Compound  Space group  Case  Theory  Result  expt.
GaAl3O6  Pc  -  r2SCAN meta-GGA  cell volume per atom 8.8 Å3/atom  -
FeAsO4  P3121  -  r²SCAN+rVV10  magnetic moment per atom 0.00 μB per atom  -
monoclinic Au2TaTi2HfN2  No. 11  -  r2SCAN meta-GGA  modulus of rigidity 67 GPa; Young's modulus (Y) 179 GPa  -
Mg3HfBe2B26  P-1  -  r²SCAN+rVV10  cell volume per atom 8.2 Å3/atom  -
orthorhombic ordered Ge0.0625Si0.9375C  No. 25  -  r2SCAN meta-GGA  optical dielectric constant calculated with r2SCAN 6.58  -
orthorhombic Ca5Si4B30  No. 51  pH: 7  a Pourbaix diagram (r²SCAN, with tabulated energies of ions and oxides)  thermodynamic driving force for aqueous decomposition at pH 7 and a potential of 1.23 V 6.68 eV/atom; atomic fraction lost to dissolution or gas evolution at pH 7 and 1.23 V (excluding O and H) 100 %; PBR based on oxygen-containing solid products (pH 7, 1.23 V) 0.0  -
trigonal Ga2YCaAs3  No. 156  -  r²SCAN+rVV10  heat of formation -1.02 eV/atom  -
tetragonal Bi2SrO2F4  No. 139  -  G0W0 with spin-orbit coupling  calculated band gap 4.20 eV  -
tetragonal P2O5 (phosphorus pentoxide)  No. 92  -  r2SCAN meta-GGA  cell volume per atom 10.0 Å3/atom  P2O5 (Pnma): volume 11.69 Å³/atom (diffraction)
tetragonal AlFe4Ti2Sb  No. 123  -  r2SCAN meta-GGA  bulk elastic modulus 212 GPa  -
ZnSnP2  Cm  -  r2SCAN meta-GGA  optical dielectric constant calculated with r2SCAN 10.90  ZnSnP2 (sphalerite, F-43m): electronic permittivity 8.3
BaCaH4  Pnma  -  G0W0 from r²SCAN (with r²SCAN's spin-orbit coupling added)  calculated minimum direct band gap (G0W0+SOC) 3.94 eV; smallest vertical gap minus band gap by single-shot GW including spin-orbit effects 0.53 eV  -